{"formula": "SrCaAlTaO6", "sg": "F-43m", "xc": "PBEsol", "density [g/cm³]": 6.221, "mean distance to the nearest neighbour [Å]": 2.067, "lattice constant a [Å]": 7.724, "mean distance from the Al site to its 6 nearest neighbours [Å]": 1.891}
{"formula": "HgCd4S4Se", "sg": "I-4m2", "xc": "LDA", "density [g/cm³]": 5.803, "mean distance to the nearest neighbour [Å]": 2.506, "lattice constant a [Å]": 4.116, "lattice constant c [Å]": 28.96, "mean distance from the Hg site to its 4 nearest neighbours [Å]": 2.515}
{"formula": "1T-platinum(IV) selenide", "xc": "PBE+D3(BJ)", "density [g/cm³]": 9.893, "mean distance to the nearest neighbour [Å]": 2.527, "lattice constant a [Å]": 3.773, "lattice constant c [Å]": 4.805, "mean distance from the Pt site to its 6 nearest neighbours [Å]": 2.527, "measured": "density 9.53 g/cm³, a = 3.72, c = 5.06 Å (CdI2 type (C6))"}
{"formula": "ZnScGaO4", "sg": "R3m", "xc": "PBEsol", "density [g/cm³]": 5.135, "mean distance to the nearest neighbour [Å]": 1.965, "lattice constant a [Å]": 3.274, "lattice constant c [Å]": 25.51, "mean distance from the Zn site to its 4 nearest neighbours [Å]": 1.981}
{"formula": "rhombohedral BiSbTe3", "sg": "R-3m", "case": "R-3m order with 33% unlike pairs", "xc": "PBE+D3(BJ)", "density [g/cm³]": 7.286, "mean distance to the nearest neighbour [Å]": 3.063, "lattice constant a [Å]": 4.330, "lattice constant c [Å]": 60.09}
{"formula": "tetragonal ordered CdS0.5Te0.5", "sg": "P4/mmm", "xc": "PBE", "density [g/cm³]": 6.445, "mean distance to the nearest neighbour [Å]": 2.913, "lattice constant a [Å]": 4.120, "lattice constant c [Å]": 5.837, "mean distance from the Cd site to its 6 nearest neighbours [Å]": 2.915}
{"formula": "Pt4ZrSe10", "sg": "P-3m1", "xc": "PBE+D3(BJ)", "density [g/cm³]": 8.841, "mean distance to the nearest neighbour [Å]": 2.556, "lattice constant a [Å]": 3.754, "lattice constant c [Å]": 25.57, "mean distance from the Pt site to its 6 nearest neighbours [Å]": 2.521}
{"formula": "ZrNbHf2Si4", "sg": "Pmmm", "xc": "PBEsol", "density [g/cm³]": 8.116, "mean distance to the nearest neighbour [Å]": 2.668, "lattice constant a [Å]": 3.778, "lattice constant b [Å]": 4.652, "lattice constant c [Å]": 7.606, "mean distance from the Hf site to its 12 nearest neighbours [Å]": 2.894}
{"formula": "trigonal ordered WS1.5Se0.5", "sg": "P3m1", "xc": "rVV10", "density [g/cm³]": 7.803, "mean distance to the nearest neighbour [Å]": 2.464, "lattice constant a [Å]": 3.247, "lattice constant c [Å]": 12.65, "mean distance from the W site to its 6 nearest neighbours [Å]": 2.474}
{"formula": "orthorhombic Ag3Sb", "sg": "Pmmn", "xc": "PBEsol", "density [g/cm³]": 9.934, "mean distance to the nearest neighbour [Å]": 2.916, "lattice constant a [Å]": 4.796, "lattice constant b [Å]": 5.913, "lattice constant c [Å]": 5.250, "mean distance from the Ag site to its 12 nearest neighbours [Å]": 2.972, "measured": "a = 4.85, b = 5.99, c = 5.24 Å (diffraction, on the paper's own axes); Ag3Sb (dyscrasite, Pmm2): density 9.76 g/cm³ (calculated from X-ray cell)"}
{"formula": "trigonal Mg2PI", "sg": "P3m1", "xc": "PBE", "density [g/cm³]": 3.345, "mean distance to the nearest neighbour [Å]": 2.663, "lattice constant a [Å]": 4.056, "lattice constant c [Å]": 7.194, "mean distance from the I site to its 4 nearest neighbours [Å]": 3.032}
{"formula": "Sc2AlGaN4", "sg": "Pm", "xc": "PBE", "density [g/cm³]": 3.935, "mean distance to the nearest neighbour [Å]": 1.976, "lattice constant a [Å]": 5.891, "lattice constant b [Å]": 3.360, "lattice constant c [Å]": 10.35, "β of the conventional cell [°]": 90.32}
{"formula": "orthorhombic ordered GeS1.5Te0.5", "sg": "Ima2", "xc": "PBE", "density [g/cm³]": 4.686, "mean distance to the nearest neighbour [Å]": 2.484, "lattice constant a [Å]": 6.949, "lattice constant b [Å]": 10.38, "lattice constant c [Å]": 7.253, "mean distance from the Ge site to its 6 nearest neighbours [Å]": 2.564}
{"formula": "tetragonal AlRuTi2", "sg": "P4/mmm", "xc": "PBEsol", "density [g/cm³]": 6.284, "mean distance to the nearest neighbour [Å]": 2.682, "lattice constant a [Å]": 4.257, "lattice constant c [Å]": 3.263, "mean distance from the Ru site to its 12 nearest neighbours [Å]": 2.791}
{"formula": "trigonal ordered GeS0.5Se1.5", "sg": "P-3m1", "xc": "PBE+D3(BJ)", "density [g/cm³]": 5.319, "mean distance to the nearest neighbour [Å]": 2.527, "lattice constant a [Å]": 3.551, "lattice constant c [Å]": 23.69, "mean distance from the Ge site to its 6 nearest neighbours [Å]": 2.534}
{"formula": "AlB2-type zirconium boride", "xc": "r2SCAN", "density [g/cm³]": 6.071, "mean distance to the nearest neighbour [Å]": 2.069, "lattice constant a [Å]": 3.168, "lattice constant c [Å]": 3.552, "mean distance from the Zr site to its 12 nearest neighbours [Å]": 2.549, "measured": "density 6.17 g/cm³ (298 K), a = 3.169, c = 3.53 Å (hexagonal)"}
{"formula": "YScBN3", "sg": "Imm2", "xc": "r2SCAN", "density [g/cm³]": 4.350, "mean distance to the nearest neighbour [Å]": 1.931, "lattice constant a [Å]": 3.106, "lattice constant b [Å]": 3.833, "lattice constant c [Å]": 11.97, "mean distance from the B site to its 6 nearest neighbours [Å]": 2.127}
{"formula": "orthorhombic Zr2YNaO6", "sg": "Pmm2", "xc": "PBEsol", "density [g/cm³]": 4.438, "mean distance to the nearest neighbour [Å]": 2.059, "lattice constant a [Å]": 3.698, "lattice constant b [Å]": 7.975, "lattice constant c [Å]": 4.953, "mean distance from the Y site to its 8 nearest neighbours [Å]": 2.417}
{"formula": "HfGeO4", "sg": "Pnc2", "xc": "PBE", "density [g/cm³]": 8.013, "mean distance to the nearest neighbour [Å]": 1.894, "lattice constant a [Å]": 4.968, "lattice constant b [Å]": 4.798, "lattice constant c [Å]": 5.479}
{"formula": "rhombohedral NbSbF", "sg": "R3m", "xc": "PBE+D3(BJ)", "density [g/cm³]": 6.863, "mean distance to the nearest neighbour [Å]": 2.485, "lattice constant a [Å]": 3.049, "lattice constant c [Å]": 21.07, "mean distance from the F site to its 3 nearest neighbours [Å]": 2.254}
{"formula": "cubic trisodium bismuthide", "xc": "PBEsol", "density [g/cm³]": 4.211, "mean distance to the nearest neighbour [Å]": 3.290, "lattice constant a [Å]": 7.597, "mean distance from the Bi site to its 8 nearest neighbours [Å]": 3.290, "measured": "Na3Bi (hexagonal, P63/mmc): density 3.7 g/cm³ (calculated density)"}
{"formula": "In", "sg": "I41/amd", "xc": "PBEsol", "density [g/cm³]": 7.282, "mean distance to the nearest neighbour [Å]": 3.025, "lattice constant a [Å]": 5.853, "lattice constant c [Å]": 3.057, "mean distance from the In site to its 6 nearest neighbours [Å]": 3.035, "measured": "In (I4/mmm): density 7.28 g/cm³ (298 K, from structural data)"}
{"formula": "Ga3PAsSb", "sg": "Imm2", "xc": "PBE", "density [g/cm³]": 4.899, "mean distance to the nearest neighbour [Å]": 2.493, "lattice constant a [Å]": 4.120, "lattice constant b [Å]": 4.121, "lattice constant c [Å]": 17.44, "mean distance from the Ga site to its 4 nearest neighbours [Å]": 2.523}
{"formula": "rhombohedral Al7Au3Gd", "sg": "R-3c", "xc": "PBE", "density [g/cm³]": 7.727, "mean distance to the nearest neighbour [Å]": 2.658, "lattice constant a [Å]": 8.121, "lattice constant c [Å]": 21.15, "mean distance from the Gd site to its 18 nearest neighbours [Å]": 3.324, "measured": "a = 8.038, c = 20.947 Å (diffraction)"}
{"formula": "rhombohedral AsSbSTe2", "sg": "R3m", "xc": "PBEsol", "density [g/cm³]": 6.152, "mean distance to the nearest neighbour [Å]": 2.793, "lattice constant a [Å]": 4.026, "mean distance from the As site to its 6 nearest neighbours [Å]": 2.875}
{"formula": "cubic nonacobalt octasulfide", "sg": "Fm-3m", "case": "-1.5% biaxial strain in the (110) plane", "xc": "r2SCAN", "density [g/cm³]": 5.803, "mean distance to the nearest neighbour [Å]": 2.110, "shortest distance from S to its first shell of neighbours [Å]": 2.065, "longest distance from S to its first shell of neighbours [Å]": 2.315, "strain normal to the (110) plane [%]": 1.217, "measured": "unstrained Co9S8 (Fm-3m): density 5.321 g/cm³ (pycnometry)"}
{"formula": "tetragonal Zr2CaSrO6", "sg": "I-42m", "xc": "PBEsol", "density [g/cm³]": 5.050, "mean distance to the nearest neighbour [Å]": 2.169, "lattice constant a [Å]": 5.677, "lattice constant c [Å]": 8.287, "mean distance from the Zr site to its 6 nearest neighbours [Å]": 2.082}
{"formula": "Sr2TiZrO6", "sg": "I4/m", "xc": "PBE", "density [g/cm³]": 5.176, "mean distance to the nearest neighbour [Å]": 2.125, "lattice constant a [Å]": 5.683, "lattice constant c [Å]": 8.152, "mean distance from the Zr site to its 6 nearest neighbours [Å]": 2.092}
{"formula": "γ′-Co3Ta", "xc": "PBE", "density [g/cm³]": 12.38, "mean distance to the nearest neighbour [Å]": 2.569, "lattice constant a [Å]": 3.633, "mean distance from the Co site to its 12 nearest neighbours [Å]": 2.569, "measured": "density 12.25 g/cm³ (α, Cu3Au type, X-ray density, metastable phase, X-ray diffraction), a = 3.647 Å (α, fcc)"}
{"formula": "orthorhombic Al2GaBN4", "sg": "Pmm2", "xc": "PBE", "density [g/cm³]": 4.101, "mean distance to the nearest neighbour [Å]": 1.752}
{"formula": "cubic Cd2MgTeO6", "sg": "Fm-3m", "xc": "r2SCAN", "density [g/cm³]": 6.728, "mean distance to the nearest neighbour [Å]": 2.071, "lattice constant a [Å]": 7.757, "mean distance from the Cd site to its 12 nearest neighbours [Å]": 2.743}
{"formula": "chalcopyrite cadmium germanium diarsenide", "xc": "PBEsol", "density [g/cm³]": 5.546, "mean distance to the nearest neighbour [Å]": 2.494, "lattice constant a [Å]": 5.952, "lattice constant c [Å]": 11.32, "mean distance from the Ge site to its 4 nearest neighbours [Å]": 2.450, "measured": "density 5.6 g/cm³ (chalcopyrite, 298 K, crystalline), a = 5.946, c = 11.213 Å"}